Simulation summary

PET-OMAD-S (machine-learned potential) gives CrB-type vanadium monoboride(100) surface [#63] (4.5 Å thick layer) a surface energy of 4.3 J/m2.
PBEsol predicts that the Si_Sb defect (8-fold site) in Nb2AlSb3 [#115] (substituted fraction x = 1/24) has a density of states within about 0.4 eV of the Fermi level of 0.299 states/eV per atom.
HSE06@PBE predicts that α-cesium perrhenate(001) surface [#141] (7.3 Å thick layer) has an ionization potential of 8.4 eV.
MS1 gives the Ta_Pt defect in VPt3 [#221] (substituted fraction x = 1/24) a density of states within about 0.4 eV of the Fermi level of 0.822 states/eV per atom, a spin polarisation near the Fermi level of 48.37 %, a net spin moment of the cell of 13.88 μB and a largest spin moment on one atom of 1.707 μB.
In the lab, InAs (wurtzite, P63mc) shows a band gap of 0.48 eV (nanostructure, 10 K, polarized photocurrent spectroscopy). HSE06 gives Y substituting for In in wurtzite InAs [P63mc] (1 in 18) a computed widest gap near the Fermi level of 0.617 eV and a computed gap between filled and empty levels of 0.617 eV.
r²SCAN gives SrCaSO [#109] a computed band gap of 3.0 eV.
HISS gives the O_i^{0} defect in In3Ga2AlSb6 [#3] (supercell size: 24 atoms) a computed widest gap near the Fermi level of 0.971 eV and a computed gap between filled and empty levels of 0.971 eV.
r²SCAN gives MgAlGaO4 [#8] a highest zone-centre vibration of the computed cell of 750.8 cm⁻¹ and an energy of mixing from MgAl2O4 and MgGa2O4 in the R3m structure of -12.46 meV/atom.
HSE06+D3(BJ) gives a sheet of ordered PtSe1.5Te0.5 [#6] (2 monolayers) (remark: doubtful: this k-mesh is coarse for a metal) an ionization potential of 4.5 eV.
r²SCAN predicts that ordered Ga0.6Al0.4As(100) surface [#119] (4.0 Å thick layer) has a surface energy of 0.6 J/m2.
HSE06 predicts that the (110) surface of Mn5Fe2Ni3 [Cmmm] (6.9 Å film) has a density of states within about 0.2 eV of the Fermi level of 0.229 states/eV per atom, a spin polarisation near the Fermi level of 14.02 % and a largest spin moment on one atom of 4.216 μB.
PBEsol+DMFT gives Ti2Ta [P6/mmm] a largest lasting moment of a d shell in the paramagnet of 0.186 μB, a largest instantaneous moment of a d shell of 1.660 μB and a mass enhancement of the quasiparticles of 1.154.